C6O3N6 (P21/c): theory against experiment

Volume: lab: 13.90 Å³/atom (293 K, diffraction) | calculated: HSE06+D3(BJ) 13.64 Å³/atom; r2SCAN+D3(BJ) 12.96 Å³/atom; r2SCAN+rVV10 12.31 Å³/atom; rVV10 12.88 Å³/atom